MnBi2S2Te2 [R3m], sheet, 1 layer by DFT-LDA -> largest spin moment on one atom 4.603 μB
rhombohedral MnCuSe₂ [R3̄m, rhombohedral] by DFT (PBE) -> energy of formation -0.26 eV/atom
trigonal Hf₂N₂Se(101̄1) surface [P3̄m1, trigonal], t_film = 5.6 Å by vdW-DF -> calculated band gap 0.00 eV
orthorhombic AlCo(100) surface [Pmmn, orthorhombic], t_film = 5.4 Å by DFT (PBE) -> surface energy 1.90 J/m2
orthorhombic ordered Ta₀.₅Nb₀.₅N(100) surface [Imm2, orthorhombic], t_film = 8.7 Å by optB88-vdW -> work function 5.04 eV
trigonal ordered In₀.₁₂₅Ga₀.₈₇₅Se₀.₈₇₅S₀.₁₂₅ [P3m1, trigonal], neutral selenium vacancy (site 1 of 7), supercell size: 48 atoms by PBE+D3(BJ) -> mean outward shift of the defect site's first shell of neighbours -0.367 Å, largest shift of a host atom 0.368 Å
cubic PbSrCs₂F₆ [Fm3̄m, cubic] by r2SCAN+rVV10 -> mean electron mass 0.94 m_e
monoclinic ZrO₂(001) surface, t_film = 7.8 Å by DFT-LDA (remark: doubtful: it includes the strain energy of another functional's geometry) -> surface energy 1.77 J/m2; vs lab value: ZrO2 (monoclinic, P21/c): mean surface energy 3.4 J/m² (surface enthalpy, anhydrous surface, averaged over facets, calorimetry on nanoparticles)
pyrite-type AuSb₂ by DFT (PBE) -> volume 26.0 Å³/atom; vs lab value: volume 24.60 Å³/atom (diffraction)
GeSc₂Te₄, iodine substituting for tellurium (6-fold site) in a sheet, substituted fraction x = 1/16 by DFT (PBEsol) -> work function 4.58 eV
hexagonal PtSrAs [P6₃/mmc, hexagonal] by DFT (PBE) (remark: doubtful) -> density of states within about 0.4 eV of the Fermi level 0.552 states/eV per atom
rhombohedral ordered In₀.₆Ga₀.₄P₀.₄As₀.₆(112̄0) surface [R3m, rhombohedral], t_film = 4.1 Å by DFT (PBEsol) -> surface energy 0.49 J/m2
monoclinic NiCoI₄ [C2/m, monoclinic], nanosheet, 1 ML by rev-vdW-DF2 -> energy of formation -0.30 eV/atom
orthorhombic CoFe₂Mn [Cmmm, orthorhombic] by MEAM (force field) -> volume 11.7 Å³/atom
1T-TiSe₂, nanosheet, thickness of 2 layers by r2SCAN meta-GGA -> work function 5.49 eV
tetragonal TiZn₂O₄, neutral zinc-on-titanium antisite, 28 atoms per supercell, pure elements as reference by DFT (PBE) -> defect formation energy 8.02 eV
zinc-blende BN(110) surface, t_film = 3.8 Å by DFT (PBE) -> surface energy 3.03 J/m2
orthorhombic Zn₃SO₂ [Cmc2₁, orthorhombic] by PBE0@PBE -> calculated smallest direct gap 3.403 eV
rhombohedral ordered Sn₀.₅Ge₀.₅Se(112̄0) surface [R3m, rhombohedral], t_film = 6.2 Å by DFT (PBE) -> mean distance to the nearest neighbour 2.578 Å, distance between the film's outermost nuclei 4.046 Å, shortest distance between two atoms 2.348 Å
monoclinic ordered Ta₁.₅Nb₁.₅S₂O₂ [Pm, monoclinic] by DFT (PBEsol) -> energy of formation -1.58 eV/atom
tetragonal Al₂CuNi(110) surface [P4/mmm, tetragonal], t_film = 8.2 Å by WC -> work function 4.77 eV
B2 AlRu [Pm3̄m, cubic] by LDA (VWN) -> density of states within about 0.4 eV of the Fermi level 0.727 states/eV per atom
orthorhombic GaAlNAs [Pmm2, orthorhombic] by DFT (PBEsol) (remark: doubtful) -> density of states within about 0.4 eV of the Fermi level 0.151 states/eV per atom
orthorhombic SnVNb₂ [Ama2, orthorhombic] by r2SCAN meta-GGA -> calculated band gap 0.00 eV
cubic Cu₄AuY [F4̄3m, cubic], neutral yttrium vacancy, 24 atoms per supercell, pure elements as reference by SevenNet-l3i5 (machine-learned potential) -> defect formation energy 3.29 eV
FeB-type HfSi(100) surface [Pnma, orthorhombic], t_film = 17.2 Å by MACE-MPA-0 (machine-learned potential) -> surface energy 2.28 J/m2
orthorhombic NbTi₃Si₈ [Amm2, orthorhombic] by r2SCAN meta-GGA -> density of states within about 0.4 eV of the Fermi level 0.299 states/eV per atom
rhombohedral AlY₂LaO₆ [R3, rhombohedral] by MACE-MPA-0+D3(BJ) (machine-learned potential) -> energy of formation -3.47 eV/atom
orthorhombic BiSeI [Pnma, orthorhombic], sulfur substituting for iodine, substituted fraction x = 1/8 by DFT-LDA -> substitution energy 2.08 eV
orthorhombic HfSiO₄(010) surface [Cmmm, orthorhombic], t_film = 13.0 Å by r2SCAN+D3(BJ)-ATM -> surface energy 1.54 J/m2
312 MAX phase Ti₃C₂Ge, boron substituting for carbon, doped with 25% boron by DFT-LDA (remark: doubtful: the average over energy may be far from the value at the Fermi level itself, and can even change the other way) -> density of states within about 0.4 eV of the Fermi level 0.378 states/eV per atom
trigonal PtS₂ [P3̄m1, trigonal], nanosheet, thickness of 4 layers by rev-vdW-DF2 -> cleavage energy 0.43 J/m2